Simulation summary

Calculations on monoclinic Mn$_2$Gd$_5$O$_{12}$ (space group C2/m, No. 12) with GGA-PBE yield a ΔH$_f$ of -2.9 eV atom⁻¹.
With HSEsol, we obtain for tetragonal SrRaI$_4$ (space group I4$_1$/amd, No. 141) a ΔH$_f$ of -1.9 eV atom⁻¹.
Calculations on tetragonal Ir$_6$Mn$_6$Tc (space group I4/mmm, No. 139) with r²SCAN yield a ΔH$_f$ of -0.4 eV atom⁻¹.
With r²SCAN, we obtain for rhombohedral Be$_7$BP$_3$ (space group R3m, No. 160) a ΔH$_f$ of -0.2 eV atom⁻¹.
Calculations on rhombohedral RuFe$_3$Si$_4$ (space group R3, No. 146) with r²SCAN yield a ΔH$_f$ of -0.4 eV atom⁻¹.
Calculations on cubic Co$_3$Fe (space group Pm-3m, No. 221) with r²SCAN yield a ΔH$_f$ of 0.0 eV atom⁻¹.
Calculations on trigonal CoLiCs$_2$F$_6$ (space group P-3m1, No. 164) with r2SCAN+rVV10 yield a ΔH$_f$ of -2.8 eV atom⁻¹.
Calculations on hexagonal In$_6$Cd$_3$Ir$_2$K (space group P6/mmm, No. 191) with r²SCAN yield a ΔH$_f$ of -0.2 eV atom⁻¹.
Calculations on tetragonal ZnBaSi (space group I4$_1$md, No. 109) with GGA-PBE yield a ΔH$_f$ of -0.3 eV atom⁻¹.
Calculations on ReOs3B2 (space group P3m1) with r²SCAN yield a ΔH$_f$ of -0.2 eV atom⁻¹.
Calculations on triclinic Au$_5$Tl$_6$Te$_6$ (space group P-1, No. 2) with r2SCAN+rVV10 yield a ΔH$_f$ of -0.2 eV atom⁻¹.
With r2SCAN+rVV10, we obtain for Li3Ag3Sb2S6 (space group P1) a ΔH$_f$ of -0.6 eV atom⁻¹.
Calculations on Tl2IBr (space group Fm-3m) with rev-vdW-DF2 yield a ΔH$_f$ of -0.7 eV atom⁻¹.
With r²SCAN, we obtain for orthorhombic CuC$_4$N$_3$ (space group Ima2, No. 46) a ΔH$_f$ of 0.4 eV atom⁻¹.
With r2SCAN+rVV10, we obtain for rhombohedral NaCs$_5$As$_2$ (space group R-3m, No. 166) a ΔH$_f$ of -0.5 eV atom⁻¹.
With GGA-PBE, we obtain for cubic SnIr$_3$ (space group Pm-3m, No. 221) a ΔH$_f$ of 0.1 eV atom⁻¹.
Calculations on trigonal Cu$_3$TlO$_2$ (space group P-3m1, No. 164) with r²SCAN yield a ΔH$_f$ of -0.5 eV atom⁻¹.
With GGA-PBE, we obtain for orthorhombic Dy$_2$TbO$_3$Cl$_3$ (space group Cmme, No. 67) a ΔH$_f$ of -3.1 eV atom⁻¹.
With r2SCANh, we obtain for SrHfO3 (space group Pnma) a ΔH$_f$ of -3.7 eV atom⁻¹. When it is measured, the formation enthalpy is -1784 kJ/mol (298 K, Kubaschewski's thermochemical tables).
Calculations on BaRh5SnGe2 (space group Cmcm) with r²SCAN yield a ΔH$_f$ of -0.5 eV atom⁻¹.
With r²SCAN, we obtain for tetragonal MgCa$_2$H$_4$Te (space group P4/mmm, No. 123) a ΔH$_f$ of -0.7 eV atom⁻¹.
Calculations on rhombohedral Al$_8$Ag$_9$Ca$_2$ (space group R-3m, No. 166) with r²SCAN yield a ΔH$_f$ of -0.2 eV atom⁻¹.
With r2SCAN+rVV10, we obtain for rhombohedral NbRbO$_3$ (space group R3m, No. 160) a ΔH$_f$ of -2.8 eV atom⁻¹.
With r²SCAN, we obtain for orthorhombic Bi$_3$AuAg$_2$Ba$_3$ (space group Cmcm, No. 63) (no spin) a ΔH$_f$ of -0.8 eV atom⁻¹.
With r²SCAN, we obtain for Ba2Sn (space group Fm-3m) a ΔH$_f$ of -0.7 eV atom⁻¹.
With PBE0, we obtain for rhombohedral KAsF$_6$ a ΔH$_f$ of -2.6 eV atom⁻¹.
With r2SCAN+rVV10, we obtain for Cu2Pt3S4 (space group P21/c) a ΔH$_f$ of -0.4 eV atom⁻¹.
With r²SCAN, we obtain for CoFeSe4 (space group P2/m) (no spin) a ΔH$_f$ of -0.3 eV atom⁻¹.
Calculations on Mo18O49 (space group P2/m) with r2SCAN+U yield a ΔH$_f$ of -1.9 eV atom⁻¹.
With GGA-PBE, we obtain for galena (PbS) (space group Fm-3m, No. 225) a ΔH$_f$ of -0.5 eV atom⁻¹. Measurements on PbS (Fm-3m) find a formation enthalpy of -24 kcal/mol (galena, 298 K).
Calculations on NaMo3Te3 (space group P63/m) with r²SCAN yield a ΔH$_f$ of -0.5 eV atom⁻¹.
Calculations on cubic CrPtKF$_6$ (space group F-43m, No. 216) with r²SCAN yield a ΔH$_f$ of -2.3 eV atom⁻¹.